Formula  Symmetry  System  Functional  Remark  Result  experiment
RuIrAgMo  P3m1  -  PET-MAD-S 1.6 (machine-learned potential)  -  enthalpy of formation 0.2 eV/atom  -
fcc Cu  -  -  r2SCAN  -  mean atomic volume 11 Å3/atom  volume = 11.50 Å³/atom (diffraction)
Ir3Ni  P-6m2, no. 187  -  PBEsol  -  single-crystal elastic constant C13 227.0 GPa; single-crystal elastic constant C33 550.4 GPa; single-crystal elastic constant C44 92.06 GPa; Poisson's ratio (Voigt–Reuss–Hill average) 0.326; v_L (polycrystal) 5.147 km s⁻¹; polycrystalline transverse sound velocity 2.617 km s⁻¹  -
MgO  Fm-3m, no. 225  +2% (111) biaxial strain, out-of-plane dimension fixed  rigid-ion Morse (force field)  -  E(ε) − E(0) 9.156 meV per atom; average in-plane normal stress (+ tensile, − compressive) 7.339 GPa  -
NiAs-type SnCu  -  +2% strain applied along the [0001] axis  PBEsol  -  resistivity ρ at 300 K 6 μΩ·cm  -
YScGa2N4  P4mm, no. 99  -  HSE03  -  calculated lowest direct band-gap energy E_dir 1.356 eV  -
Li2CN2  I4/mmm  +2% uniaxial strain along [001]  PET-OMAD-S (machine-learned potential)  -  mean atomic volume 12 Å3/atom  unstrained Li2CN2 (I4/mmm): volume = 11.78 Å³/atom (diffraction)
B1 LuS  -  -  PBEsol  doubtful  total EPC strength λ 0.728  -
AlB2-type YB2  P6/mmm, no. 191  -  PBEsol  -  mean atomic volume 12 Å3/atom  volume = 12.12 Å³/atom (diffraction)
Lu  P63/mmc, no. 194  +3% biaxial strain parallel to (0001)  r2SCAN  -  density of states within about 0.2 eV of the Fermi energy 1.645 states/eV per atom; mean magnitude of the group velocity on the Fermi surface 3.068 10⁵ m/s; orientationally averaged unscreened plasma frequency 4.043 eV; intraband plasma energy for polarisation parallel to the basal plane 3.491 eV; unscreened plasma frequency along c 4.968 eV; product of resistivity and electron mean free path, averaged over directions 10.43 10⁻¹⁶ Ω m²  -
cubic TaC  -  at 8 gigapascals  r2SCAN  without LO-TO splitting  maximum zone-center phonon frequency (no LO-TO splitting) 564 cm^-1  -
ZnO  F-43m, no. 216  -0.75% biaxial strain parallel to (001)  PET-OMat-S (machine-learned potential)  -  E(ε) − E(0) 0.422 meV per atom; average in-plane normal stress (+ tensile, − compressive) -0.768 GPa  -
GaAl2P3  I-4m2, no. 119  +0.8% strain applied along the [001] axis  LDA  -  mean atomic volume 20 Å3/atom  -
TiRuCN  P4/mmm, no. 123  constrained to the TiHfCN lattice  PBEsol  -  magnetic moment 0.3 μ_B/atom  -
rock-salt SrSe  Fm-3m, no. 225  at 2 gigapascals  PBEsol0  -  calculated lowest direct band-gap energy E_dir 4.617 eV  SrSe (NaCl type, Fm-3m) at ambient pressure: smallest direct gap = 4.47 eV (single crystal, 2 K, direct gap at X point)
MgZnSSe  P3m1, no. 156  -  PBEsol  -  mean atomic volume 22 Å3/atom  -